First-principles data

When NbW2Mo3 (C2/m, no. 12) is calculated with PBE, the calculated bandgap energy is 0.00 eV.
We ran LDA on CdZn6O7 (R3m) (remark: doubtful: the gap is so narrow that the bands may be crossed or inverted) and found that its calculated bandgap energy is 0.12 eV.
When an isolated sheet of SnPtS3Se (uniaxial ε = +1.5% along the shortest lattice translation) is calculated with PBE0@PBE, the calculated bandgap energy is 2.77 eV.
We ran HSE06 on Cu2In2SSe3 (C2, no. 5) and found that its calculated bandgap energy is 0.58 eV. In the lab, CuInSe1.5S0.5 (alloy, I-42d) shows a band gap of 1.1 eV (film, 295 K, optical transmission).
We ran GW (G₀W₀@PBE) on epsilon-iron monosilicide (-1% strain applied along the [001] axis) (remark: doubtful: the k-points may have missed a band edge, or a crossing of bands) and found that its calculated bandgap energy is 0.22 eV. When unstrained FeSi (B20 cubic chiral, P213) is measured, the band gap is 0.06 eV (single crystal, electrical resistivity).
When B2 lithium fluoride is calculated with TPSS, the calculated bandgap energy is 8.29 eV. Experiment gives LiF (Fm-3m) a band gap of 13.6 eV (direct).
We ran PBE on MgW (Cmmm, no. 65) ((001) plane strained biaxially by +1.5%, remaining dimensions unchanged) and found that its calculated bandgap energy is 0.00 eV.
When W2MoO9 (Cmmm) (at 7.5 GPa) is calculated with HSE06@PBE, the calculated bandgap energy is 1.87 eV.
When MoNbRu2 (I4/mmm, no. 139) is calculated with r2SCAN, the calculated bandgap energy is 0.00 eV.
When Fe2Co4InSi (R-3m, no. 166) ((0001) plane strained biaxially by +3%, remaining dimensions unchanged) is calculated with PBE, the calculated bandgap energy is 0.00 eV.
We ran PBEsol on cadmium monosulfide (P6_3mc, no. 186) (biaxially strained by +1% in the (10-10) plane) and found that its calculated bandgap energy is 0.96 eV. Experiment gives unstrained CdS (cubic, F-43m) a band gap of 2.41 eV.
We ran HSE06 on Sc5InN6 (C2/m, no. 12) and found that its calculated bandgap energy is 1.53 eV.
When ilmenite NaSbO3 (R-3) (+1% biaxial strain in the (0001) plane) is calculated with HSE06, the calculated bandgap energy is 4.29 eV. Experimentally, unstrained NaSbO3 (ilmenite, R-3) has a band gap of 3.6 eV.
When Ba2ZrTiO6 (P4/mmm, no. 123) is calculated with PBE0, the calculated bandgap energy is 3.93 eV. In the lab, Ba2ZrTiO6 (alloy, Pm-3m) shows a band gap of 3.3 eV (diffuse reflectance).
We ran HSE06@PBE on hafnium germanate (P-4m2, no. 115) and found that its calculated bandgap energy is 2.34 eV.
We ran MS2 on ordered Ge0.5Si0.5O2 (I-4, no. 82) and found that its calculated bandgap energy is 5.22 eV.